DFT results

DFT (PBEsol) predicts that HfSnSe4 (Cmmm) has a density of states within about 0.2 eV of the Fermi level of 0.188 states/eV per atom.
DFT (PBEsol) gives LiNbO3 (No. 33) (biaxial ε_∥ = +1.2%, (001) plane) a volume of 10.7 Å³/atom. Experiment gives unstrained LiNbO3 (R3c) a volume of 10.62 Å³/atom (293 K, diffraction).
CHGNet 0.3.0 (machine-learned potential) predicts that GaAl2N3 (P3m1) (+2% biaxial strain in the (0001) plane) has a volume of 11.3 Å³/atom.
PET-OMat-S (machine-learned potential) gives TiSiC2 (No. 8) (remark: without LO-TO splitting) a highest zone-center phonon of 802 cm-1.
PBE+rVV10L predicts that CdMnSSe (R3m) has a density of states within about 0.4 eV of the Fermi level of 0.161 states/eV per atom and a largest spin moment on one atom of 4.198 μB.
DFT (r2SCAN) predicts that TiVMoN3 (P3m1) (at 3 GPa) has a theoretical band gap of 0.00 eV.
PET-OMat-S (machine-learned potential) predicts that cubic BAs (F-43m) (-2.4% biaxial strain in the (001) plane) has an energy relative to the unstrained cell of 15.84 meV/atom and a mean in-plane stress, positive in tension of -7.777 GPa.
PBE+D3(BJ) gives CdZnNBr (No. 160) a density of 6.750 g/cm³, a mean distance to the nearest neighbour of 2.384 Å, a lattice constant a of 3.468 Å, a lattice constant c of 19.26 Å and a mean distance from the Cd site to its 3 nearest neighbours of 2.452 Å.
PET-OMat-S+D3(BJ) (machine-learned potential) gives MgMnSe2 (No. 8) (+1.5% biaxial (001) strain at constant perpendicular cell length) an energy relative to the unstrained cell of 3.852 meV/atom and a mean in-plane stress, positive in tension of 1.579 GPa.
DFT (LDA) predicts that MgGe2O4 (No. 74) has a volume of 11.2 Å³/atom.
DFT (PBEsol) gives ZnSiS3 (Cc) (-1.5% uniaxial strain along [001]) a volume of 20.2 Å³/atom.
DFT (LDA) gives Suzuki phase Na6MnCl8 (uniaxially strained by +3% along [110]) a largest spin moment on one atom of 4.575 μB.
HSE06@PBE predicts that ordered Sn0.2Si0.8C (No. 156) has a theoretical band gap of 1.69 eV.
SevenNet-l3i5 (machine-learned potential) predicts that GaB2As3 (No. 156) has an elastic constant C44 of 36.63 GPa, a Poisson's ratio (Hill average) of 0.285, a Vickers hardness (empirical estimate) of 6.154 GPa, a longitudinal speed of sound in a polycrystal of 5.020 km/s, a transverse speed of sound in a polycrystal of 2.751 km/s and an elastic Debye temperature of 360.6 K.
DFT (PBE) gives Mg3N2O8 (No. 14) a theoretical band gap of 5.10 eV.
PBE+D3(BJ) gives CuSnO2 (Pm) a volume of 13.2 Å³/atom.
DFT (r2SCAN) gives ThAl4C4 (No. 87) a volume of 12.5 Å³/atom.
PBE+U predicts that Lu3Gd2Tl3 (P63/mcm) has a formation energy of -0.24 eV/atom.
DFT (PBEsol) predicts that anatase-type SnO2 (No. 141) (biaxial ε_∥ = +1.2%, (001) plane) has a volume of 13.9 Å³/atom. As measured, unstrained SnO2 (P42/mnm) has a volume of 11.92 Å³/atom (diffraction).
DFT (PBEsol) predicts that AuCu3Sn4 (No. 12) (biaxial ε_∥ = -0.75%, (001) plane) has a lattice constant a of 12.40 Å, a lattice constant b of 4.162 Å, a lattice constant c of 7.239 Å, a density of 9.336 g/cm³, a mean distance to the nearest neighbour of 2.580 Å and a shortest distance from Sn to its first shell of neighbours of 2.642 Å.
DFT (LDA) predicts that Pb7Se6Te (No. 12) (remark: without LO-TO splitting) has a highest zone-center phonon of 143 cm-1.
DFT (PBEsol) gives Ba3ZrTi2O9 (No. 99) (biaxial ε_∥ = +2%, (001) plane) a volume of 13.6 Å³/atom.
PBE0 predicts that half-Heusler TiCoSb (uniaxially strained by -2.4% along [110]) has a theoretical smallest direct gap of 3.139 eV.
DFT (PBE) predicts that B2 CoAl has a bulk modulus of 180 GPa. As measured, it has a bulk modulus of 162 GPa.
PBE+U gives GdNi12B6 (No. 166) a magnetic moment of 0.38 μB/atom.
DFT (PBEsol) gives ilmenite-type CdTiO3 (remark: without LO-TO splitting) a highest zone-center phonon of 675 cm-1. In experiments on CdTiO3 (R-3), the highest zone-centre phonon is 694 cm⁻¹ (powder, Raman spectroscopy).
DFT (LDA) predicts that BaSrZr2O6 (Amm2) (remark: doubtful: it includes the strain energy of another functional's geometry) has a formation energy of -3.66 eV/atom.
DFT (PBE) gives SrAl2SnO6 (R32) a formation energy of -2.43 eV/atom.
DFT (PBEsol) gives YGaN2 (No. 166) a bulk modulus of 186 GPa.
vdW-DF-C09 gives AlBNSb (No. 25) a theoretical band gap of 0.00 eV.
HSE06@PBE gives NaMgAs (No. 129) (uniaxially strained by +0.75% along [001]) a theoretical smallest direct gap of 1.611 eV.
PET-OMat-S (machine-learned potential) gives Sn2Ge5Si5 (No. 156) an elastic constant C44 of 37.63 GPa, a Poisson's ratio (Hill average) of 0.219, a Vickers hardness (empirical estimate) of 6.347 GPa, a longitudinal speed of sound in a polycrystal of 5.250 km/s, a transverse speed of sound in a polycrystal of 3.151 km/s and an elastic Debye temperature of 358.7 K.